r2SCAN predicts that HfZrCoNi (space group Amm2) (+2% biaxial strain in the (001) plane) has a unit cell dimension a of 4.140 angstrom, a lattice parameter b of 3.280 angstrom, a c lattice constant of 9.532 angstrom, a D_calc of 9.939 g/cc, an average nearest-neighbour interatomic distance of 2.623 angstrom and a min. Zr–1NN distance of 2.648 angstrom.

PBEsol gives Hf2Mn3Fe (space group R-3m) a unit cell dimension a of 4.823 angstrom, a c lattice constant of 12.10 angstrom, a D_calc of 11.80 g/cc, an average nearest-neighbour interatomic distance of 2.558 angstrom, a min. Mn–1NN distance of 2.412 angstrom and a longest Mn–neighbour distance in the first coordination sphere of 2.451 angstrom.

rev-vdW-DF2 gives trigonal silicon monophosphide (space group P3̄m1, no. 164) a unit cell dimension a of 3.549 angstrom, a c lattice constant of 7.532 angstrom, a D_calc of 2.387 g/cc and an average nearest-neighbour interatomic distance of 2.284 angstrom. Experiment gives SiP (Cmc21) a density of 2.4 g/cm³ (powder).

HSE06 predicts that CsK2RbAu2P2 (space group Pm) (-2% biaxial strain in the (001) plane) has a unit cell dimension a of 6.200 angstrom, a lattice parameter b of 6.364 angstrom, a c lattice constant of 6.562 angstrom, a D_calc of 5.042 g/cc, an average nearest-neighbour interatomic distance of 2.912 angstrom and a min. Rb–1NN distance of 3.449 angstrom.

r2SCAN gives β1-trinickel silicide a unit cell dimension a of 3.465 angstrom, a D_calc of 8.153 g/cc, an average nearest-neighbour interatomic distance of 2.450 angstrom and a min. NN distance for Ni of 2.450 angstrom. Experiment gives it a = 3.5 Å (L1_2) and a density of 7.91 g/cm³ (X-ray).

r2SCAN gives monoclinic Rb₂ZrClI₃Br₂ (space group Cm, no. 8) (uniaxially strained by +3% along [001]) a unit cell dimension a of 10.77 angstrom, a lattice parameter b of 11.55 angstrom, a c lattice constant of 7.926 angstrom, a D_calc of 3.890 g/cc, an average nearest-neighbour interatomic distance of 2.868 angstrom and a min. Zr–1NN distance of 2.457 angstrom.

r2SCAN gives Ag4Cl3Br (space group I-42m) a unit cell dimension a of 6.051 angstrom, a c lattice constant of 12.10 angstrom, a D_calc of 4.631 g/cc and an average nearest-neighbour interatomic distance of 2.607 angstrom.

HSE06 gives hexagonal NaCaLuH₆ (space group P6̄, no. 174) (external pressure of 5 GPa) a unit cell dimension a of 5.589 angstrom, a c lattice constant of 3.329 angstrom, a D_calc of 4.501 g/cc, an average nearest-neighbour interatomic distance of 2.144 angstrom, a min. Na–1NN distance of 2.151 angstrom and a longest Na–neighbour distance in the first coordination sphere of 2.151 angstrom.

r2SCAN+rVV10 gives monoclinic mercuric cyanamide (space group P2₁/c, no. 14) (+3% (010) biaxial strain) a unit cell dimension a of 5.651 angstrom, a lattice parameter b of 6.834 angstrom, a c lattice constant of 6.926 angstrom, a D_calc of 6.418 g/cc, an average nearest-neighbour interatomic distance of 1.433 angstrom and a min. C–1NN distance of 1.185 angstrom. Measurements on HgCN2 (P21/c) find a = 5.552 Å (diffraction by Liu et al., on the paper's own axes).

PBEsol predicts that tetragonal Mn₃FeAl₄ (space group P4/mmm, no. 123) (+1.5% (110) biaxial strain) has a unit cell dimension a of 2.837 angstrom, a c lattice constant of 12.38 angstrom, a D_calc of 5.479 g/cc, an average nearest-neighbour interatomic distance of 2.493 angstrom, a min. Mn–1NN distance of 2.539 angstrom and a strain perpendicular to the (110) plane of -1.045 %.

r2SCAN gives rhombohedral SrLaPSe (space group R3m, no. 160) a unit cell dimension a of 4.363 angstrom, a c lattice constant of 21.53 angstrom, a D_calc of 4.721 g/cc, an average nearest-neighbour interatomic distance of 3.040 angstrom and a mean Se–neighbor distance (6 nearest neighbors) of 3.158 angstrom.

PBEsol gives tetragonal TbMn₂Si₂ (space group I4/mmm, no. 139) (remark: not the ground state) a unit cell dimension a of 3.843 angstrom, a c lattice constant of 10.18 angstrom, a D_calc of 7.181 g/cc, an average nearest-neighbour interatomic distance of 2.462 angstrom and a mean Mn–neighbor distance (4 nearest neighbors) of 2.333 angstrom. As measured, it has a = 3.93, c = 10.468 Å (ThCr2Si2 type, powder, X-ray diffraction).

r2SCAN+rVV10 gives Sn2S3 (space group C2/m) a unit cell dimension a of 6.668 angstrom, a lattice parameter b of 3.850 angstrom, a c lattice constant of 9.260 angstrom, a D_calc of 4.801 g/cc, an average nearest-neighbour interatomic distance of 2.644 angstrom and a conventional unit cell angle β of 103.8 deg. In the lab, Sn2S3 (ottemannite, Pnma) shows a density of 4.806 g/cm³ (calculated from X-ray cell).

r2SCAN predicts that orthorhombic CoPd₅ (space group Cmmm, no. 65) has a unit cell dimension a of 3.829 angstrom, a lattice parameter b of 11.65 angstrom, a c lattice constant of 3.901 angstrom, a D_calc of 11.28 g/cc and an average nearest-neighbour interatomic distance of 2.696 angstrom.

r2SCAN predicts that rhombohedral Sr₂PtAl (space group R3m, no. 160) has a unit cell dimension a of 4.335 angstrom, a c lattice constant of 25.12 angstrom, a D_calc of 4.841 g/cc and an average nearest-neighbour interatomic distance of 2.909 angstrom.

r2SCAN gives Zn4S3Se (space group Pmm2) a unit cell dimension a of 3.859 angstrom, a lattice parameter b of 7.722 angstrom, a c lattice constant of 5.454 angstrom, a D_calc of 4.461 g/cc and an average nearest-neighbour interatomic distance of 2.347 angstrom.

r2SCAN predicts that hexagonal dimanganese nitride (space group P6₃/mmc, no. 194) (external pressure of 4 GPa) has a unit cell dimension a of 2.595 angstrom, a c lattice constant of 8.736 angstrom, a D_calc of 8.076 g/cc, an average nearest-neighbour interatomic distance of 1.940 angstrom, a min. N–1NN distance of 1.940 angstrom and a longest N–neighbour distance in the first coordination sphere of 1.940 angstrom. In experiments on Mn2N (phase not stated) at ambient pressure, the density is 6.51 g/cm³ (X-ray). In experiments on Mn2N (ζ, hP3, P63/mmc) at ambient pressure, a = 2.83 Å.

r2SCAN predicts that zincblende mercury(II) telluride has a unit cell dimension a of 6.578 angstrom, a D_calc of 7.658 g/cc, an average nearest-neighbour interatomic distance of 2.848 angstrom, a min. Te–1NN distance of 2.848 angstrom and a longest Te–neighbour distance in the first coordination sphere of 2.848 angstrom. When it is measured, a = 6.45 Å (cF8) and the density is 8.08 g/cm³ (single crystal, 298 K).

PBEsol predicts that tetragonal LiNiBr₄ (space group I4̄, no. 82) has a unit cell dimension a of 5.785 angstrom, a c lattice constant of 10.25 angstrom, a D_calc of 3.730 g/cc and an average nearest-neighbour interatomic distance of 2.324 angstrom.

r2SCAN gives Zr3N4 (space group Pnma) a unit cell dimension a of 9.796 angstrom, a lattice parameter b of 3.282 angstrom, a c lattice constant of 10.82 angstrom, a D_calc of 6.297 g/cc and an average nearest-neighbour interatomic distance of 2.130 angstrom. In the lab, it shows a = 9.729 Å (X-ray powder diffraction refinement, on the paper's own axes). In the lab, Zr3N4 (cubic (c-Zr3N4), I-43d) shows a density of 7.15 g/cm³.

r2SCAN predicts that monoclinic CaP₂N₄ (space group Cc, no. 9) has a unit cell dimension a of 6.896 angstrom, a lattice parameter b of 11.50 angstrom, a c lattice constant of 5.325 angstrom, a D_calc of 3.219 g/cc, an average nearest-neighbour interatomic distance of 1.729 angstrom and a conventional unit cell angle β of 129.5 deg.

r2SCAN predicts that tetragonal cadmium diarsenide (space group I4₁22, no. 98) has a unit cell dimension a of 8.049 angstrom, a c lattice constant of 4.713 angstrom, a D_calc of 5.704 g/cc and an average nearest-neighbour interatomic distance of 2.537 angstrom. In the lab, CdAs2 (I4122) shows a = 7.954, c = 4.678 Å (tetragonal, 300 K) and a density of 5.8 g/cm³ (directly measured).

r2SCAN predicts that orthorhombic Mg₃Hf₃NiPd₅ (space group Cmm2, no. 35) (external pressure of 4 GPa) has a unit cell dimension a of 4.539 angstrom, a lattice parameter b of 13.63 angstrom, a c lattice constant of 6.395 angstrom, a D_calc of 10.06 g/cc, an average nearest-neighbour interatomic distance of 2.717 angstrom and a min. Mg–1NN distance of 2.746 angstrom.

r2SCAN gives rhombohedral CdHfN₂ (space group R3̄m, no. 166) (+1.6% (0001) biaxial strain) a unit cell dimension a of 3.338 angstrom, a c lattice constant of 16.09 angstrom, a D_calc of 10.23 g/cc, an average nearest-neighbour interatomic distance of 2.293 angstrom, a min. Cd–1NN distance of 2.477 angstrom and a longest Cd–neighbour distance in the first coordination sphere of 2.477 angstrom.